{"formula": "CO2", "sg": "P43212", "xc": "DFT (PBE)", "calculated E_gap [eV]": 6.61}
{"formula": "KMgP", "sg": "P4/nmm", "xc": "DFT (PBEsol)", "atomic volume [A^3/atom]": 24.5}
{"formula": "NbP", "sg": "I41md", "xc": "DFT (PBEsol)", "frequency of the lowest Γ-point optical mode (negative values denote imaginary frequencies) [cm^-1]": 185.6}
{"formula": "Ti4CoNiCu2", "sg": "P4mm", "xc": "DFT-LDA", "D(E) averaged from about 0.2 eV below to about 0.2 eV above E_F [states/eV per atom]": 1.017, "spin polarization near the Fermi level [%]": -14.64, "largest local spin magnetic moment μ_spin [Bohr magnetons]": 0.602}
{"formula": "MgTeO4", "sg": "Cmcm", "xc": "DFT (PBEsol)", "static dielectric constant ε_0": 8.4}
{"formula": "In3Al3PAs5", "sg": "P3m1", "xc": "PET-OMAD-S (machine-learned potential)", "E_f [eV per atom]": -0.30}
{"formula": "Al5InN6", "sg": "P31m", "xc": "PET-OMAD-S (machine-learned potential)", "remark": "without LO-TO splitting", "highest phonon wavenumber at q = 0 (without LO–TO splitting) [cm^-1]": 747}
{"formula": "ordered Na0.5Li0.5TaO3", "sg": "Cmmm", "xc": "DFT (PBEsol)", "remark": "doubtful: it includes the strain energy of another functional's geometry", "E_f [eV per atom]": -2.85}
{"formula": "TmCoZn2As3", "sg": "Pnma", "xc": "DFT (PBE)", "unit-cell parameter a [Å]": 11.89, "length of lattice vector b [Å]": 3.836, "c-axis length [Å]": 11.32}
{"formula": "CsCl-type RbBr", "sg": "Pm-3m", "xc": "revPBE+D3(BJ)", "ΔE relative to the B1 phase [meV atom⁻¹]": 3.08}
{"formula": "As2GaAlN4", "sg": "P3m1", "case": "on the lattice of In2GaAlN4", "xc": "WC", "D(E) averaged from about 0.2 eV below to about 0.2 eV above E_F [states/eV per atom]": 0.258}
{"formula": "Cr3SnO8", "sg": "C2/m", "xc": "MACE-MPA-0 (machine-learned potential)", "atomic volume [A^3/atom]": 10.7}
{"formula": "V2SeS", "sg": "P-6m2", "xc": "PET-MAD-S 1.6 (machine-learned potential)", "remark": "without LO-TO splitting", "highest phonon wavenumber at q = 0 (without LO–TO splitting) [cm^-1]": 348}
{"formula": "TaWGe2", "sg": "R-3m", "xc": "DFT (PBEsol)", "D(E) averaged from about 0.2 eV below to about 0.2 eV above E_F [states/eV per atom]": 0.855, "mean Fermi speed [10⁵ m/s]": 3.782}
{"formula": "KAlMo2O8", "sg": "P-3m1", "case": "under an applied pressure of 6 GPa", "xc": "DFT (PBE)", "calculated min. direct gap [eV]": 3.975}
{"formula": "Sb5AsSe3Te3", "sg": "P3m1", "xc": "PBE+D3(BJ)", "D_calc [g/cm3]": 6.473, "average nearest-neighbor distance ⟨d_NN⟩ [Å]": 2.890, "unit-cell parameter a [Å]": 4.134, "c-axis length [Å]": 22.59, "mean first-shell distance ⟨R⟩ for the Sb site [Å]": 2.983}
{"formula": "Ag2CuSn", "sg": "P21/m", "case": "uniaxial strain ∥ [001]: +1%", "xc": "DFT (PBEsol)", "atomic volume [A^3/atom]": 16.8}
{"formula": "Sb4Se3Te3", "sg": "C2/m", "xc": "rev-vdW-DF2", "minimum first-shell distance around Sb [Å]": 2.821, "longest center-to-vertex distance in the Sb coordination polyhedron [Å]": 3.159}
{"formula": "ordered CdS0.8Se0.2", "sg": "Imm2", "case": "uniaxial strain ∥ [001]: +1.2%", "xc": "PET-MAD-S 1.6 (machine-learned potential)", "atomic volume [A^3/atom]": 26.0}
{"formula": "Li2Be2CTe", "sg": "P4mm", "xc": "PET-OMat-S (machine-learned potential)", "remark": "doubtful: it relaxed to a cell whose proportions differ from the given one's by over 8%", "VRH shear modulus G [GPa]": 26.09, "polycrystalline Young's modulus (Hill) [GPa]": 69.88, "C11 [GPa]": 154.8, "C12 [GPa]": 34.37, "C13 [GPa]": 35.28, "C33 [GPa]": 132.8}
{"formula": "CsCl-type MgAg", "case": "under an applied pressure of 16 GPa", "xc": "PBE+D3", "atomic volume [A^3/atom]": 15.4, "experiment": "MgAg (Pm-3m) at ambient pressure: volume 18.00 Å³/atom (diffraction)"}
{"formula": "NbSe2", "case": "freestanding sheet, in-plane strain: -2.4%, biaxial", "xc": "DFT (PBEsol)", "frequency of the lowest Γ-point optical mode (negative values denote imaginary frequencies) [cm^-1]": 128.3}
{"formula": "ordered Hf0.5Ti0.5", "sg": "C2", "xc": "PW91", "remark": "doubtful: it includes the strain energy of another functional's geometry", "E_f [eV per atom]": 0.03}
{"formula": "InAgAu2Sn2", "sg": "Immm", "case": "with the lattice vectors of InCuAu2Sn2", "xc": "DFT (PBEsol)", "D(E) averaged from about 0.2 eV below to about 0.2 eV above E_F [states/eV per atom]": 0.372}